Calculated properties

| Crystal | Space group | Case | Theory | Result | experimental value |
|---|---|---|---|---|---|
| Al2 In1 N3 | P3m1 | uniaxially strained by -2% along [1-100] | HSE06@PBE | theoretical smallest direct gap 1.528 eV | - |
| PbCd2SeTe2 | Imm2 | - | DFT-LDA | mean electron effective mass 0.30 m_e | - |
| Ag1 Al1 Te2 | P3m1 | - | DFT (PBEsol) | volume 30.5 Å³/atom | Ag1 Al1 Te2 (I-42d): volume 29.31 Å³/atom (diffraction) |
| Br3 Li6 N1 | Fm-3m | at 4 gigapascals | SevenNet-0 (machine-learned potential) | lowest optical phonon at the zone centre (negative if imaginary) -212.3 cm⁻¹ | - |